InGa4As2Sb3 in Imm2, +2% biaxial strain in the (001) plane, other dimensions held / HSE06 / calculated energy band gap 0.23 eV
Au2BrI in P42cm / MACE-MPA-0+D3(BJ) (machine-learned potential) (remark: without LO-TO splitting) / highest-frequency Γ mode without LO–TO splitting 219 cm^-1
ZnGa6SnN8 in P-42m / PET-OMat-S (machine-learned potential) / lowest zone-center optical phonon frequency (negative if imaginary) 123.6 cm^-1 / orientation-averaged phonon thermal conductivity at room temperature 56.27 W/mK / κ_lat ⊥ c at room temperature 58.11 W/mK / κ_L along the c axis at room temperature 52.59 W/mK / directionally averaged lattice thermal conductivity at room temperature without isotope scattering 60.74 W/mK
Mo-Pt compound MoPt4 in I4/m, +1% biaxial strain in the (001) plane / r2SCAN / lowest zone-center optical phonon frequency (negative if imaginary) 108.8 cm^-1
Li2InGaO4 in I-4, at 3 GPa / r2SCAN / calculated energy band gap 2.90 eV
bismuth thallium fluoride BiTlF6 in R-3, +2.4% biaxial strain in the (10-10) plane / r2SCAN / E_strain 2.212 meV per atom / mean in-plane stress σ_∥ (positive = tensile) 0.894 GPa
vanadium molybdenum antimonide VMoSb4 in Cm / PET-OMAD-S (machine-learned potential) / formation energy from the elements -0.11 eV atom⁻¹
lanthanum silver cadmium antimonide LaAgCdSb2 in P3m1, at 1 GPa / DD-RSH-CAM / calculated minimum direct band gap 0.878 eV
Au-Ag-In compound AuAg2In in I-4m2 / r2SCAN / average DOS within approximately ±0.2 eV of the Fermi level 0.273 states/eV per atom / average Fermi velocity 13.57 10⁵ m/s / Drude plasma energy ħω_p averaged over directions 8.559 eV / Drude plasma frequency for light polarized in the basal plane 8.326 eV / Drude ħω_p (c-axis component) 9.007 eV / product of resistivity and electron mean free path, averaged over directions 9.302 10⁻¹⁶ Ω m²
lutetium tantalum sulfide LuTaS4 in P2/c / HSE06 / calculated energy band gap 1.76 eV
GaB3Sb2As2 in Cm, -1% uniaxial strain along [010] / r2SCAN / longest B–X distance (X = first-shell neighbor) 2.390 Å / average transverse strain 0.165 %
calcium indium arsenide Ca3In2As4 in C2/m / PBEsol / formation energy from the elements -0.78 eV atom⁻¹
Ag-Cu-Al compound AgCuAl2 in R3m / HSE06 / average DOS within approximately ±0.2 eV of the Fermi level 0.318 states/eV per atom
Mn-Co-Sn compound Mn2CoSn3 in Cmmm / SevenNet-0 (machine-learned potential) (remark: without LO-TO splitting) / highest-frequency Γ mode without LO–TO splitting 219 cm^-1
NbRuNiAl in I-4m2, at 8 GPa / HSE06 / V/N 13.4 Å3/atom
wurtzite CdS, -0.75% uniaxial strain along [1-100] / r2SCAN (remark: without LO-TO splitting) / highest-frequency Γ mode without LO–TO splitting 296 cm^-1; vs experiment: CdS (F-43m): highest zone-centre phonon = 246 cm⁻¹ (film, 4.1 nm, 100 K, in situ resonant Raman)
titanium silver boride Ti2AgB2 in Cmmm / RPA@r²SCAN / formation energy from the elements -0.56 eV atom⁻¹
Cd3HgSTe3 in Pm / evGW0@r²SCAN / calculated energy band gap 0.82 eV
MoRu3Cu2 in P4/mmm / mBEEF / formation energy from the elements 0.31 eV atom⁻¹
Mo2SSe2Te in Pm / SevenNet-l3i5+D3(BJ) (machine-learned potential) / V/N 20.3 Å3/atom
platinum aluminum gallium germanide Pt4AlGa3Ge4 in P-43m / HSE06 / average DOS within approximately ±0.4 eV of the Fermi level 0.302 states/eV per atom / frequency of the highest optical mode at Γ in the computed cell 269.6 cm^-1 / PtGaGe–PtAlGe mixing energy (F-43m endmembers as reference) -1.181 meV per atom
FeSi2 in P4/mmm, -2.4% biaxial strain in the (001) plane, other dimensions held / SG4 / lowest zone-center optical phonon frequency (negative if imaginary) 240.5 cm^-1
CrIn2SbO8 in Cmmm, on the lattice of MoIn2SbO8 / r²SCAN-L / total magnetic moment per atom 0.08 μB per atom
Gd-Pd-In compound GdPd2In in Fm-3m, -1% biaxial strain in the (001) plane / PET-OMat-S (machine-learned potential) (remark: without LO-TO splitting) / highest-frequency Γ mode without LO–TO splitting 131 cm^-1
AlLaSn in I4/mmm / AM05 (remark: doubtful: it includes the strain energy of another functional's geometry) / formation energy from the elements -0.57 eV atom⁻¹
cesium ytterbium chloride Cs2YbCl4 in I4/mmm, +1.5% biaxial strain in the (001) plane / LDA / calculated minimum direct band gap 0.565 eV
mercury telluride HgTe in P42/mnm, +1.5% biaxial strain in the (001) plane / r2SCAN / cell parameter a 8.160 Å / cell parameter along the c axis 4.588 Å / mass per unit volume 7.136 g/cm³ / nearest-neighbor distance averaged over all atoms 2.824 Å / shortest Te nearest-neighbour distance 2.824 Å / longest Te–X distance (X = first-shell neighbor) 2.915 Å; vs experiment: unstrained HgTe (coloradoite, F-43m): density = 8.07 g/cm³ (natural mineral, specific gravity)
PdGeS4 in P2/m / LDA (remark: doubtful: the gap is so narrow that the bands may be crossed or inverted) / calculated minimum direct band gap 0.543 eV
Pb2Cd2S3Te in Pm / PBEsol (remark: without LO-TO splitting) / highest-frequency Γ mode without LO–TO splitting 290 cm^-1
Li2NaNbSe4 in I-42m / PBEsol (remark: doubtful: the cells may differ in a second way, such as a distortion that only some of them made, so their differences needn't come from the stated change; without LO-TO splitting) / highest-frequency Γ mode without LO–TO splitting 322 cm^-1
Sc-Cu-Ga compound Sc2Cu3Ga in R-3m / OFR2 / average DOS within approximately ±0.2 eV of the Fermi level 0.625 states/eV per atom
scandium thallium tin bromide ScTlSnBr6 in P312, +1.5% uniaxial strain along [1-100], other dimensions held / LDA / calculated energy band gap 2.45 eV